Simulation summary

formula & symmetry & system & experiment & functional & remark & result \\
\hline
Li3DyPd8Sn4 & Pm-3m & (210) surface plane & - & r²SCAN & - & surface energy 1.09 J/m² \\
ScSbSe3 & R3m & - & - & vdW-DF3-opt2 & - & formation energy -0.98 eV per atom \\
ScNi2Ge & P6_3/mmc & (11-20) surface plane & - & the study of adsorption in HSE06 (starting from r2SCAN's structures) & - & adsorption energy of O by HSE06 -1.682 eV \\
PuPd8 & I4/mmm & (211) surface plane & - & r²SCAN & - & surface energy 1.61 J/m² \\
BiZr2O2 & P-3m1 & (11-22) surface plane & - & r2SCAN+rVV10 & perhaps lowered by a distortion & surface energy 0.74 J/m² \\
YTiGe & I4/mmm & no spin & YTiGe (I4/mmm): volume 20.85 Å³/atom (diffraction) & r2SCAN+rVV10 & - & volume 20.9 Å³ per atom \\
MoPdSi & Pnma & neutral Pd vacancy, Pd-rich & - & r²SCAN & - & formation energy 1.64 eV \\
HfNb2C2 & R-3m & point defect V(C)[0], μ_C at the C-rich limit & - & r²SCAN & - & formation energy 2.63 eV \\